shandite-type Ni₃Sn₂S₂ (R3̄m), +1.2% [0001] uniaxial strain; MACE-MPA-0 (machine-learned potential); mean atomic volume 16.5 Å^3/atom; vs experiment: unstrained Ni3Sn2S2 (R-3m): volume 16.19 Å³/atom (diffraction)
tetragonal SiS2 (I-42d); PET-OMat-S (machine-learned potential); mean atomic volume 23.3 Å^3/atom; vs experiment: volume 21.34 Å³/atom (diffraction)
HfRuPtSi₂ (I4̄m2); revPBE; mean atomic volume 15.9 Å^3/atom
2H-carborundum; r2SCAN meta-GGA; mean atomic volume 10.3 Å^3/atom; vs experiment: volume 10.34 Å³/atom (diffraction)
Ca2SeS (P4/mmm); DFT (PBEsol); mean atomic volume 23.9 Å^3/atom
zinc-blende beryllium selenide (F4̄3m); r2SCAN meta-GGA; mean atomic volume 17.2 Å^3/atom
Cu (Fm-3m), +0.75% biaxial strain in the (001) plane; MEAM (force field); mean atomic volume 11.8 Å^3/atom; vs experiment: unstrained Cu (Fm-3m): volume 11.81 Å³/atom (diffraction)
NiB (Cmcm), +1% biaxial strain in the (001) plane; r2SCAN meta-GGA; mean atomic volume 8.0 Å^3/atom; vs experiment: unstrained NiB (Cmcm): volume 8.02 Å³/atom (diffraction)
B₂NP (P4̄m2), +4.5% [001] uniaxial strain; DFT (PBE); mean atomic volume 9.0 Å^3/atom
YScP₂O₈ (I4̄m2); DFT (PBE); mean atomic volume 11.6 Å^3/atom
NbAs (P63/mmc); BLYP; mean atomic volume 19.1 Å^3/atom; vs experiment: NbAs (I41md): volume 17.39 Å³/atom (diffraction)
calcium carbodiimide (R3̄m), at a pressure of 10 GPa; DFT (PBEsol); mean atomic volume 12.7 Å^3/atom; vs experiment: CaCN2 (R-3m) at ambient pressure: volume 14.54 Å³/atom (diffraction)